DFT results

SbP₄TaO₁₀ [Pc, no. 7], under biaxial strain of -1% in the (010) plane; MACE-MPA-0 (machine-learned potential); elastic strain energy: 0.627 meV/atom; half-trace of the in-plane stress tensor (compression negative): -0.656 GPa
TiSi [Cmmm, no. 65], under biaxial strain of +4.5% in the (001) plane; PET-OMat-S (machine-learned potential); lowest optical-branch frequency at the BZ center (negative for an imaginary mode): 142.1 cm-1
Li₂Cu₂NCl [Immm, no. 71]; DFT (r2SCAN) (remark: doubtful); CBM effective mass: 0.48 m_e
Ta₃SiC₄ [P4̄3m, no. 215]; PET-OMat-S (machine-learned potential); longitudinal sound speed in the polycrystalline material: 5.318 km s⁻¹; polycrystalline shear wave velocity: 2.403 km s⁻¹; Debye temperature derived from elastic moduli: 340.4 K
TaSbO₅ [P2/m, no. 10]; MACE-MPA-0 (machine-learned potential); V/N: 12.7 Å3/atom
ordered Ga₀.₅Al₀.₅As₀.₅Sb₀.₅ [P3m1, no. 156]; DFT-PBE; formation energy: -0.26 eV/atom
NaLaAg₂Zn₂ [Cm, no. 8], uniaxially strained by +1.6% along [010], zero transverse strain; DFT-PBEsol; mean nearest-neighbor separation: 2.776 Å; shortest La–neighbor distance in the first coordination shell: 3.086 Å; distance from La to its farthest first-shell neighbor: 3.810 Å
ordered Ga₀.₅Al₀.₅P [P3m1, no. 156]; DFT-PBE; V/N: 21.1 Å3/atom
OsSb2 [Pnnm], +2% uniaxial strain along [100]; DFT (r2SCAN); V/N: 21.9 Å3/atom [observed: unstrained OsSb2 (Pnnm): volume = 21.26 Å³/atom (diffraction)]
KFeF₃ [Pm3̄m, no. 221]; DFT-PBEsol; near-Fermi-level density of states (DOS, window half-width ≈ 0.2 eV): 0.754 states/eV per atom; spin polarization P close to the Fermi level: -100 %; largest atomic spin magnetic moment: 3.553 μB [observed: ordered moment = 4.4 μB (perovskite, for Fe, neutron diffraction)]
ZrN [P6₃/mmc, no. 194], under biaxial strain of +1.5% in the (0001) plane; DFT (LDA); near-Fermi-level density of states (DOS, window half-width ≈ 0.2 eV): 0.244 states/eV per atom; elastic strain energy: 9.944 meV/atom; half-trace of the in-plane stress tensor (compression negative): 9.108 GPa
Co₂Re₂O₇ [R3̄m, no. 166]; PBE+U; a: 7.126 Å; c-axis length: 17.44 Å
VSiC₂ [P4̄m2, no. 115]; DFT (LDA); DOS at the Fermi level: 0.733 states/eV per atom; ⟨v_F⟩: 2.581 10⁵ m/s; largest atomic spin magnetic moment: 0.217 μB
ordered Zn₀.₅Cd₀.₅Se₀.₅Te₀.₅ [Pmm2, no. 25], -1% [010] uniaxial strain; DFT-PBEsol; distance from Se to its farthest first-shell neighbor: 2.634 Å; mean lateral strain ε_lat: 0.319 %
B2 RuAl [Pm3̄m, no. 221]; DFT-PBEsol; near-Fermi-level density of states (DOS, window half-width ≈ 0.2 eV): 0.786 states/eV per atom; ⟨v_F⟩: 5.623 10⁵ m/s
ordered Ba₀.₇₅Sr₀.₂₅SnO₃ [Pmm2, no. 25], -2.4% [100] uniaxial strain; rigid-ion Morse (force field) (remark: doubtful); elastic strain energy: 6.106 meV/atom; uniaxial stress (+ tensile, − compressive): -5.926 GPa
Fe₂OS [P6̄m2, no. 187], pressurized to 10 GPa; DFT-PBEsol; near-Fermi-level density of states (DOS, window half-width ≈ 0.2 eV): 1.058 states/eV per atom; ⟨v_F⟩: 2.037 10⁵ m/s; spin polarization P close to the Fermi level: -64.98 %; largest atomic spin magnetic moment: 1.306 μB
Ru₂PtPdSi₄ [Pm, no. 6]; PW91; computed E_g: 0.00 eV
BaTiTe₃ [P6₃/mmc, no. 194]; SevenNet-l3i5 (machine-learned potential); formation energy: -1.13 eV/atom
B5N4P [R3m], -1.5% biaxial strain in the (0001) plane; PET-MAD-S 1.6 (machine-learned potential); elastic strain energy: 6.651 meV/atom; half-trace of the in-plane stress tensor (compression negative): -10.55 GPa
2H-GaP, -2.4% [0001] uniaxial strain; GFN1-xTB (tight binding); V/N: 22.2 Å3/atom [observed: unstrained GaP (F-43m): volume = 20.24 Å³/atom (diffraction)]
TiWO5 [I4mm]; optB88-vdW; formation energy: -2.63 eV/atom
BiLuAl2O6 [I-42m], at 4 GPa; LAK (remark: doubtful); hole effective mass (harmonic mean over directions): 1.387 m_e
Ga3AlAs4 [P3m1]; DFT (r2SCAN); CBM effective mass: 0.08 m_e
rocksalt AgF [Fm3̄m, no. 225], +2.4% [001] uniaxial strain; optB88-vdW; elastic strain energy: 1.002 meV/atom; uniaxial stress (+ tensile, − compressive): 0.949 GPa
antifluorite Li2Te [Fm-3m], +0.75% uniaxial strain along [001]; DFT-PBE; V/N: 23.1 Å3/atom [observed: unstrained Li2Te (Fm-3m): volume = 22.93 Å³/atom (diffraction)]
InGa₂As₃ [P3m1, no. 156], under biaxial strain of +0.8% in the (101̄0) plane; PBEsol+D4; elastic strain energy: 1.178 meV/atom; half-trace of the in-plane stress tensor (compression negative): 1.004 GPa
cuprite-type Ag₂O, (110)-plane biaxial strain: +1.6%, cell clamped out of plane; revPBE+D3(BJ) (remark: doubtful: the gap is so narrow that the bands may be crossed or inverted); computed smallest direct gap: 0.028 eV [observed: unstrained Ag2O (Pn-3m): band gap = 1.2 eV (approximate value)]
K2TaSbO6 [Fm-3m]; DFT-PBEsol; formation energy: -2.18 eV/atom
Ni₂GaAs [Pmn2₁, no. 31], +1% [010] uniaxial strain; DFT (LDA); near-Fermi-level density of states (DOS, window half-width ≈ 0.2 eV): 0.398 states/eV per atom
MoTe₂, two-dimensional (2D) nanosheet, uniaxial ΔL/L_0 = +3% along the in-plane direction orthogonal to a shortest lattice vector; PW91; E_vac − E_CBM: 3.83 eV
SiSn [F-43m], -1% uniaxial strain along [111]; PET-OMat-S (machine-learned potential); lowest optical-branch frequency at the BZ center (negative for an imaginary mode): 337.2 cm-1